Compound  Symmetry  Case  lab value  Functional  Remark  Result
Sc2Ga  P63/mmc  -  -  DFT-PBEsol  -  theoretical VBM–CBM gap 0.00 eV
InGa3Te4  P3m1  uniaxial strain ε = -2% along [1-100]  -  MACE-MPA-0+D3(BJ) (machine-learned potential)  -  E(ε) − E(0) 2.146 meV atom⁻¹; tension-positive uniaxial stress -1.130 GPa
LiBiHfZrO6  I-4  -  -  RPBE  -  volume 13.7 A^3/atom
PbBi  C2/m  ε_biax = +0.8% in the (001) plane  -  DFT-PBE  -  volume 35.0 A^3/atom
2H-WSe2  -  -  -  DFT-PBE  -  electron effective mass m* 0.48 m_0
In3PAsSb  Cm  ε_biax = -2.4% in the (001) plane  -  DFT-PBE  -  E(ε) − E(0) 9.085 meV atom⁻¹; average in-plane stress (tensile positive) -2.018 GPa
α-LiGaO2  -  -  -  DFT-PBEsol  -  formation energy -2.08 eV/atom
CdMg2ZnO4  Pm  +3.38% shear, axes [010] and [001]  -  GLLB-SC  -  theoretical VBM–CBM gap 3.55 eV
NiSb  Fm-3m  -  -  DFT (LDA)  -  theoretical VBM–CBM gap 0.00 eV
Cd4Te3Se  P-43m  ε_biax = -3% in the (111) plane  -  PBE+D3(BJ)  without LO-TO splitting  highest phonon wavenumber at q = 0 (without LO–TO splitting) 183 cm^-1
PtNi  R-3m  in the PtCu lattice  unstrained Ni0.5Pt0.5 (alloy, Fm-3m): ordered moment 0.28 μB (for Ni, magnetic diffuse neutron scattering)  WC  -  density of states N(E) averaged over approximately EF ± 0.2 eV 1.512 states/eV per atom; mean carrier speed at the Fermi energy 3.281 10⁵ m/s; spin polarisation near the Fermi level -68.27 %; largest local spin magnetic moment μ_spin 0.820 μB
Ni8GeSi3  Imm2  at 6 GPa  -  DFT-PBEsol  -  d_max from Ni to its first coordination shell 2.598 Å; volume change -2.557 %
C16 Zr2Ni  -  uniaxial strain ε = -3% along [100]  unstrained Zr2Ni (I4/mcm): band gap 0 eV (a metal, no gap)  DFT (LDA)  -  theoretical VBM–CBM gap 0.00 eV
marcasite-type RuSb2  -  ε_biax = +2.4% in the (001) plane  -  DFT-PBE  -  lowest Γ-point phonon frequency excluding acoustic modes (imaginary reported as negative) 83.15 cm^-1
Ti2GaSi  P6_3/mmc  -  -  DFT-r2SCAN  -  theoretical VBM–CBM gap 0.00 eV
YbAu2In  Fm-3m  +0.75% biaxial strain in the (111) plane  -  CHGNet 0.3.0 (machine-learned potential)  -  E(ε) − E(0) 0.211 meV atom⁻¹; average in-plane stress (tensile positive) 0.157 GPa
Y2ScInN4  R3m  -  -  PET-OMat-S (machine-learned potential)  -  lowest Γ-point phonon frequency excluding acoustic modes (imaginary reported as negative) 86.06 cm^-1
TaNbV2O10  Pm  pressure: 5 GPa  -  DFT-PBE  doubtful  electron effective mass m* 1.74 m_0
CuFeSeTe  Pmm2  ε_biax = -1.6% in the (001) plane  -  rev-vdW-DF2  -  magnetic moment 0.00 μB/atom
SnS2  -  two-dimensional structure, strained +3% along both in-plane axes  -  DFT-r2SCAN  -  theoretical smallest valence-to-conduction band gap at the same k-point 2.168 eV
Sc5PtSb3  P63/mcm  +1.5% biaxial strain in the (0001) plane  -  DFT-PBE  -  out-of-plane strain ε⊥ for the (0001) orientation -0.936 %
Fe  I4/mmm  -  Fe (Im-3m): volume 11.70 Å³/atom (8 K, diffraction)  DFT-PBE  -  volume 10.8 A^3/atom
TaSnS2Te2  Imm2  -  -  LAK  -  volume 32.5 A^3/atom
Na3BiSe3  P2_13  -  -  DFT-PBE  -  density ρ 4.644 g/cm^3; average nearest-neighbour interatomic distance 2.870 Å; lattice constant a 9.031 Å; average of the 3 shortest interatomic distances from the Bi site 2.736 Å